Calculated properties

Within GGA-PBE, Ir4TiSc (F-43m, cubic) (remark: doubtful: it includes the strain energy of another functional's geometry) is found to have a formation enthalpy of -0.53 eV per atom.

CdTlAg4La2 (P4/mmm, tetragonal) was studied in GGA-PBE, where its B_0 equals 59 GPa.

Within DFT-LDA, Cd5S3SeTe (Imm2, orthorhombic) is found to have a direction-averaged hole mass m_h (harmonic mean) of 0.153 m_e.

Within r²SCAN, SbP5As6 (Cm, monoclinic) (remark: doubtful: it includes the strain energy of another functional's geometry) is found to have a formation enthalpy of 0.08 eV per atom.

Within SevenNet-0+D3(BJ) (machine-learned potential), YSi2NbO8 (I-4, tetragonal) (+0.75% biaxial strain in the (100) plane) is found to have a total energy per atom referenced to zero strain of 1.018 meV/atom and a mean in-plane stress σ_∥ (positive = tensile) of 2.123 GPa.

phosphorus pentaselenide (Fdd2, orthorhombic) (+1.2% biaxial strain in the (100) plane) was studied in optB88-vdW, where its total energy per atom referenced to zero strain equals 0.572 meV/atom and its mean in-plane stress σ_∥ (positive = tensile) equals 0.239 GPa.

Within GGA-PBEsol, PdCo3 (Imm2, orthorhombic) (spins alternating (100) planes) is found to have a V/N of 11.6 Å^3/atom.

NiAgSi2O6 (C2/c, monoclinic) was studied in PBE+U, where its lattice parameter along the a axis equals 9.952 Å, its b-axis lattice constant equals 9.151 Å, its unit cell dimension c equals 5.387 Å and its lattice angle β of the conventional cell equals 110.0 °.

Within GGA-PBEsol, Hf2FeKO6 (Amm2, orthorhombic) is found to have a theoretical density of 6.707 g/cc, an avg. NN distance r_NN of 2.062 Å, a lattice parameter along the a axis of 8.098 Å, a b-axis lattice constant of 5.635 Å, a unit cell dimension c of 5.945 Å and a ⟨d⟩ from the Fe site to its 11 NNs of 2.664 Å.

Within optB88-vdW, MoSSe (Cm, monoclinic) (-1.2% biaxial strain in the (100) plane) is found to have a computed band gap of 0.79 eV. In experiments on MoSSe (P3m1), the optical gap is 1.68 eV (film, 1 layer, photoluminescence).

Within PET-OMat-S (machine-learned potential), Cd3Cu2P10 (R3m, rhombohedral) (-1% uniaxial strain along [1-100]) is found to have a V/N of 19.8 Å^3/atom.

Within HSE06@PBE, ferroelectric sodium nitrite (+3% shear strain between [001] and [100]) is found to have a computed min. direct gap of 4.530 eV. When unstrained NaNO2 (Imm2) is measured, the optical gap is 3.14 eV (single crystal, 298 K, approximate, optical absorption edge).

Within GGA-PBEsol, NbSi4C3Ge2 (P3m1, trigonal) is found to have a lattice parameter along the a axis of 3.025 Å, a unit cell dimension c of 17.25 Å, a theoretical density of 4.698 g/cc, an avg. NN distance r_NN of 2.081 Å, a d_min(C–first shell) of 1.844 Å and a longest C bond length in the first coordination shell of 1.926 Å.

Within r²SCAN, ZnInGaTe4 (C2) (-3% biaxial strain in the (001) plane) is found to have a longest In bond length in the first coordination shell of 2.794 Å and an out-of-plane strain normal to (001) of 1.574 %.

Within rSCAN, CaSrAl7Ge (P4mm) (remark: doubtful) is found to have a near-Fermi-level density of states (DOS, window half-width ≈ 0.2 eV) of 0.301 states/eV per atom.

ordered W0.5Mo0.5Te2 (P-6m2, hexagonal) (at 6 GPa) was studied in rev-vdW-DF2, where its ΔV/V equals -9.907 %.

TiHfPbCaO6 (Pm, monoclinic) was studied in GGA-PBEsol (remark: doubtful: the cell's symmetry or starting geometry may have kept it from a lower structure), where its conduction-band effective mass equals 0.99 m_e.

NiMnBAs (Pm, monoclinic) (at 6 GPa) was studied in GGA-PBEsol, where its near-Fermi-level density of states (DOS, window half-width ≈ 0.2 eV) equals 0.487 states/eV per atom, its spin polarization near the Fermi level equals 11.58 % and its largest atomic spin magnetic moment equals 1.757 μ_B.

Within GGA-PBEsol, ordered Mg0.25Zn0.75Te (P6_3mc, hexagonal) is found to have a conduction-band effective mass of 0.11 m_e.

Within GGA-PBE, AgCuAu2Na12O8 (Amm2, orthorhombic) (-1% biaxial strain in the (001) plane) is found to have a lattice parameter along the a axis of 4.581 Å, a b-axis lattice constant of 13.57 Å, a unit cell dimension c of 13.92 Å, a theoretical density of 3.720 g/cc, an avg. NN distance r_NN of 2.135 Å and a d_min(O–first shell) of 1.811 Å.

ordered Cd0.5Zn0.5S (P-4m2, tetragonal) was studied in DFT-LDA, where its computed min. direct gap equals 1.361 eV.

Mo3WSeTe7 (P3m1, trigonal) (+1.5% biaxial strain in the (0001) plane, other dimensions held) was studied in rev-vdW-DF2, where its computed min. direct gap equals 0.414 eV.

Within DFT-LDA, Si2CGe (Cm, monoclinic) (+2.4% shear strain between [010] and [001]) is found to have a computed band gap of 0.00 eV.

In2Cu (Fm-3m, cubic) (on the lattice of AuIn2) was studied in LAK, where its near-Fermi-level density of states (DOS, window half-width ≈ 0.2 eV) equals 0.387 states/eV per atom and its Fermi-surface average of v_F equals 12.10 10⁵ m/s.